Simulation summary

At the r2SCAN+D3(BJ) level, Ga5H9 in I4mm shows a median energy of the optical transitions of 5.682 eV.
At the SevenNet-l3i5 (machine-learned potential) level, Al<sub>2</sub>GaSb<sub>3</sub> in P3m1 shows a volume of 30.1 Å³/atom.
At the SevenNet-0 (machine-learned potential) level, Co<sub>3</sub>GeTi<sub>2</sub> in P6<sub>3</sub>/mmc shows a formation energy of -0.52 eV/atom.
At the PBEsol level, L21 AlCo<sub>2</sub>Ti (+1% strain applied along the [001] axis) shows a volume of 12.0 Å³/atom.
At the PBEsol level, La<sub>3</sub>RuSn in Pm-3m (pressure: 1 GPa) shows a density of states within about 0.2 eV of the Fermi level of 0.574 states/eV per atom.
According to HSE06, InB3N2As2 in Cm (at 3 GPa) has a calculated band gap of 0.00 eV.
According to B3LYP, AlKSe<sub>2</sub> in I4/mcm has a calculated smallest direct gap of 4.419 eV and a median energy of the optical transitions of 7.447 eV.
According to PBEsol, Te<sub>5</sub>Ti in Cmmm has a formation energy of -0.20 eV/atom.
At the HSE06 level, La<sub>2</sub>P<sub>3</sub>Pd<sub>4</sub> in I-4m2 shows a calculated band gap of 0.00 eV.
According to rVV10, rocksalt CTa ((001) plane strained biaxially by +0.8%) has a density of states within about 0.2 eV of the Fermi level of 0.324 states/eV per atom, a mean Fermi velocity of 9.384 10⁵ m/s, an energy relative to the unstrained cell of 3.262 meV/atom and a mean in-plane stress, positive in tension of 6.157 GPa.
At the PBEsol level, Mo<sub>5</sub>V in Cmmm shows a density of states within about 0.2 eV of the Fermi level of 0.542 states/eV per atom, a shear modulus (Hill average) of 117.6 GPa, a Young's modulus (Hill average) of 307.8 GPa, a Poisson's ratio (Hill average) of 0.308, a longitudinal speed of sound in a polycrystal of 6.568 km/s and a transverse speed of sound in a polycrystal of 3.457 km/s.
At the HSE06+D3 level, CuAs2O6 in P-1 (-2.4% uniaxial strain along [010]) shows a lattice constant a of 4.706 Å, a lattice constant b of 4.981 Å, a lattice constant c of 5.472 Å, a density of 4.088 g/cm³, a mean distance to the nearest neighbour of 1.732 Å and a shortest distance from Cu to its first shell of neighbours of 1.889 Å.
According to optB86b-vdW, CoAgCu2 in P2/m has a volume of 12.8 Å³/atom.
According to r2SCAN, RhCo4Ga5 in P4/mmm (-1% uniaxial strain along [001]) (remark: doubtful) has a volume of 12.0 Å³/atom.
At the SG4 level, AlCoLiNb in F-43m shows a mean electron effective mass of 0.28 m_e.
At the r2SCAN level, CaCl<sub>6</sub>K<sub>2</sub>Pb in Fm-3m shows an onset of strong absorption (10 per μm) of 5.011 eV, a reflectance at 589 nm of 7.457 %, a refractive index at 589 nm of 1.751, an extinction coefficient at 589 nm of 0.000, a refractive index at 193 nm of 1.951 and an extinction coefficient at 193 nm of 0.637.
According to PBEsol, CdGeO<sub>3</sub> in R-3c has an onset of strong absorption (10 per μm) of 3.189 eV, a reflectance at 589 nm of 18.11 %, a refractive index at 589 nm of 2.478, an extinction coefficient at 589 nm of 0.091, a refractive index at 193 nm of 2.174 and an extinction coefficient at 193 nm of 0.821.
At the SCAN level, GaInNSb in P3m1 (remark: doubtful) shows a mean Fermi velocity of 4.531 10⁵ m/s.
At the r2SCAN level, infinite-layer SrCuO2 in P4/mmm (-1.2% biaxial strain in the (100) plane) shows a lattice constant c of 3.407 Å, a density of 5.874 g/cm³, a mean distance to the nearest neighbour of 2.101 Å, a shortest distance from Sr to its first shell of neighbours of 2.574 Å, a longest distance from Sr to its first shell of neighbours of 2.604 Å and a strain normal to the (100) plane of 0.804 %. Experiment gives unstrained SrCuO2 (Cmcm) a density of 5.32 g/cm³ (single crystal, X-ray density). Experiment gives unstrained SrCuO2 (P4/mmm) a = 3.926, c = 3.432 Å (powder).
At the PBEsol level, CrPS<sub>2</sub> in C2/m (remark: doubtful: it relaxed to a cell whose proportions differ from the given one's by over 8%) shows a net magnetic moment of 0.00 μB/atom.
According to PBEsol, Ti2Te in C2/m has a formation energy of -0.54 eV/atom.
At the TPSS level, Br<sub>2</sub>ClRb<sub>3</sub> in P-3m1 (remark: doubtful) shows a hole mass (harmonic mean over directions) of 2.081 m_e.
According to PBEsol, GaSTe in P2<sub>1</sub>/c (remark: doubtful) has a density of states within about 0.4 eV of the Fermi level of 0.175 states/eV per atom.
At the PBEsol level, Co<sub>2</sub>Cr in Cm (pressure: 8 GPa) shows a density of states within about 0.2 eV of the Fermi level of 1.271 states/eV per atom, a spin polarisation near the Fermi level of 3.74 % and a largest spin moment on one atom of 0.375 μB.